Computed values

DFT (LDA) run on MoGeSi in Pmn21, (100) surface, 6.7 Å film finished: mean nearest-neighbour distance = 2.485 Å, vertical distance between the film's topmost and bottommost nuclei = 5.230 Å, separation of the closest pair of atoms = 2.436 Å
DFT-r2SCAN run on beta-Ga2O3, (100) surface, 18.2 Å slab finished: electron affinity (EA) = 4.79 eV [observed: electron affinity = 4 eV (single crystal, (100) face, photoemission spectroscopy)]
PBE+D3 run on SnSiGe2O8 in P2, No. 3 finished: volume per atom = 9.8 Å³/atom
DFT-PBEsol run on rocksalt CdSe, (110) surface, 16.0 Å slab finished: E_surf = 0.56 J/m2
GFN1-xTB (tight binding) run on ZrGeSi4N8 in F-43m, No. 216 finished: bulk modulus = 204 GPa
DFT-PBEsol run on FePdAs2Se2 in P21, No. 4, (100) surface, 17.5 Å slab (remark: doubtful) finished: E_surf = 1.04 J/m2
DFT-r2SCAN run on Mg3CdS4 in Pm-3m, No. 221 finished: electron effective mass = 0.22 m₀
PET-MAD-S 1.6 (machine-learned potential) run on InGaNAs in P3m1, No. 156 finished: C44 = 34.15 GPa, Poisson's ratio (Voigt–Reuss–Hill average) = 0.286, theoretical Vickers hardness (H_v, empirical model) = 6.798 GPa, aggregate compressional wave velocity V_P = 5.009 km s⁻¹, S-wave velocity of the polycrystalline material = 2.741 km s⁻¹, θ_D from elastic constants = 341.3 K
DFT-PBEsol run on CoCu in P63/mmc, (10-10) surface, 6.4 Å film finished: mean nearest-neighbour distance = 2.407 Å, vertical distance between the film's topmost and bottommost nuclei = 5.084 Å, separation of the closest pair of atoms = 2.320 Å
PET-OMat-S (machine-learned potential) run on AuCuSnBi in P3m1, No. 156 finished: C44 = 18.20 GPa
PET-OMAD-S (machine-learned potential) run on Ta3Nb3PN5 in C2, No. 5 finished: bulk modulus = 285 GPa
PBE+D3 run on SiSe2 in I-42d, No. 122, (110) surface, 12.1 Å slab (remark: doubtful: it includes the strain energy of another functional's geometry) finished: E_surf = 0.61 J/m2